DFT results

Co2 Fe5 Ni5 (C2/m, monoclinic) by EAM (force field) => V/N 11 Å³/atom
Ni2 Pt1 Ti1 (P4/mmm, tetragonal), -3% (001) biaxial strain by EAM (force field) => V/N 13 Å³/atom
Al2 Pd5 Y1 (I4/mmm, tetragonal), under 15 GPa by BEEF-vdW => V/N 15 Å³/atom
AlB2-type vanadium diboride (P6/mmm, hexagonal), -2.4% (0001) biaxial strain by DFT-PBEsol => V/N 7 Å³/atom; vs experimental value: unstrained VB2 (P6/mmm): volume = 7.82 Å³/atom (diffraction)
Al5 As2 N1 Sb2 (Cm, monoclinic), under 1 GPa by MS-B86bl => V/N 23 Å³/atom
Ge6 Ni6 U1 (P6/mmm, hexagonal) by DFT-HSE06 (remark: doubtful) => V/N 14 Å³/atom
Al1 Ga1 In2 Te4 (Cm, monoclinic) by DFT-PBEsol => V/N 29 Å³/atom
Ti6MoFe (I4/mmm), +2.25% uniaxial strain along [001] by DFT-r2SCAN => V/N 16 Å³/atom
C6H12S2 (P-1, triclinic) by PET-MAD-S 1.6+D3(BJ) (machine-learned potential) => V/N 10 Å³/atom
C4H12Cl2CoN20 (P4nc), at 8 GPa by DFT-HSE06 => V/N 8 Å³/atom; vs experimental value: C4H12Cl2CoN20 (P4nc) at ambient pressure: volume = 10.23 Å³/atom (153 K, diffraction)
Ca4 Se3 (R-3m, rhombohedral) by DFT-r2SCAN => V/N 29 Å³/atom
TaAl8 (I4/mmm) by PET-OMat-S (machine-learned potential) => V/N 17 Å³/atom